Compound, Symmetry, System, Method, Remark, Result, observed
LaPd2Ge2, I4/mmm, at 8 GPa, DFT-PBEsol, -, density of states within about 0.2 eV of the Fermi energy 0.535 states/eV per atom, -
B2 RuAl, Pm-3m, at 7.5 GPa, DFT (LDA), -, density of states within about 0.2 eV of the Fermi energy 0.718 states/eV per atom; mean Fermi speed 6.042 10⁵ m/s, -
gold (Au), Fm-3m, -, optB88-vdW, -, density of states within about 0.2 eV of the Fermi energy 0.288 states/eV per atom; mean Fermi speed 13.45 10⁵ m/s; Hill shear modulus 17.11 GPa; Hill-averaged Young's modulus 49.39 GPa; elastic stiffness coefficient c11 156.9 GPa; elastic stiffness coefficient c12 137.6 GPa, "shear modulus = 27.9 GPa (polycrystal, cast block, average over directions, torsion), Young's modulus = 74.5 GPa (polycrystal, cast), C11 = 186 GPa (fcc, single crystal, 298 K), C12 = 157 GPa (fcc, single crystal, 298 K)"
EuO, Fm-3m, "+1% uniaxial strain along [111], other dimensions held", LAK, doubtful, density of states within about 0.2 eV of the Fermi energy 0.414 states/eV per atom; spin polarization P close to the Fermi level 90.86 %, -
HfOTe, P-6m2, on the lattice of PtOTe, rev-vdW-DF2, "doubtful: a control may not isolate what it is meant to, or may not be quite as described", density of states within about 0.2 eV of the Fermi energy 0.045 states/eV per atom, -
Pt2GeSi, Pmc21, -, RPBE, -, density of states within about 0.2 eV of the Fermi energy 0.239 states/eV per atom, -
TiMoMn2, Fm-3m, -, revPBE, -, density of states within about 0.2 eV of the Fermi energy 0.360 states/eV per atom; mean Fermi speed 3.449 10⁵ m/s, -
TiMo3CN3, P3m1, +2.25% shear deformation between [1-100] and [0001], DFT (LDA), -, density of states within about 0.2 eV of the Fermi energy 0.304 states/eV per atom; total energy per atom referenced to zero strain 4.054 meV atom⁻¹; shear stress 5.896 GPa, -
Ti6InAlC2, P4/mmm, +4.5% shear deformation between [001] and [100], DFT-PBEsol, -, density of states within about 0.2 eV of the Fermi energy 0.640 states/eV per atom; total energy per atom referenced to zero strain 8.233 meV atom⁻¹; shear stress 4.047 GPa, -
ZrVSi2, Pmc21, -, DFT-PBE, -, density of states within about 0.2 eV of the Fermi energy 0.671 states/eV per atom, -
Mn6GaGe, P4/mmm, -, DFT-PBEsol, -, density of states within about 0.2 eV of the Fermi energy 1.224 states/eV per atom; spin polarization P close to the Fermi level 32.97 %; maximum local spin moment 1.929 μB, -
S, C2/m, -, SCAN, -, density of states within about 0.2 eV of the Fermi energy 0.349 states/eV per atom; mean Fermi speed 4.863 10⁵ m/s, -
La2HgPbSi2, Imm2, -, PW91, -, density of states within about 0.2 eV of the Fermi energy 0.387 states/eV per atom, -
beta-iron monoboride, Pnma, -, RPBE, -, density of states within about 0.2 eV of the Fermi energy 0.786 states/eV per atom; spin polarization P close to the Fermi level -68.75 %; maximum local spin moment 1.269 μB, "ordered moment = 1.1 μB (for Fe, 4 K, magnetisation)"
MoAs, P63/mmc, -, optB88-vdW, -, density of states within about 0.2 eV of the Fermi energy 0.537 states/eV per atom; mean Fermi speed 4.977 10⁵ m/s, -
rocksalt titanium carbide, -, -, DFT-PBE, -, density of states within about 0.2 eV of the Fermi energy 0.150 states/eV per atom; mean Fermi speed 5.684 10⁵ m/s; Hill shear modulus 183.1 GPa; Hill-averaged Young's modulus 442.2 GPa; elastic stiffness coefficient c12 119.0 GPa; elastic stiffness coefficient c44 172.6 GPa, "shear modulus = 186 GPa (single crystal, 298 K), Young's modulus = 451 GPa (fcc), C12 = 113 GPa (NaCl structure), C44 = 175 GPa"
actinium dihydride (AcH2), Fm-3m, -, r2SCAN+rVV10, -, density of states within about 0.2 eV of the Fermi energy 0.285 states/eV per atom; mean Fermi speed 6.010 10⁵ m/s, -
Hf2CN, P4/mmm, "-2.4% equibiaxial strain in (001), other strain components zero", DFT-PBE, -, density of states within about 0.2 eV of the Fermi energy 0.216 states/eV per atom; mean Fermi speed 9.092 10⁵ m/s; total energy per atom referenced to zero strain 31.95 meV atom⁻¹; average in-plane stress (tensile positive) -18.50 GPa, -
Li2H2PCl, Amm2, -, PBE+D3, -, density of states within about 0.2 eV of the Fermi energy 0.093 states/eV per atom, -
MgSnGe2Sb4, Cm, -3% uniaxial strain parallel to [010], DFT-r2SCAN, -, density of states within about 0.2 eV of the Fermi energy 0.337 states/eV per atom; uniaxial normal stress (compression negative) -3.436 GPa, -
TaVSe5, I4mm, -, DFT-PBEsol, -, density of states within about 0.2 eV of the Fermi energy 0.666 states/eV per atom, -
Ge5Si2C3, Cm, -, LAK, -, density of states within about 0.2 eV of the Fermi energy 0.246 states/eV per atom, -
NbWNiSi6, I4mm, -, DFT-PBEsol, -, density of states within about 0.2 eV of the Fermi energy 0.227 states/eV per atom, -
Hf2ZrTiSi4, Pm, +2.25% shear strain between [010] and [001], DFT-r2SCAN, -, density of states within about 0.2 eV of the Fermi energy 0.236 states/eV per atom, -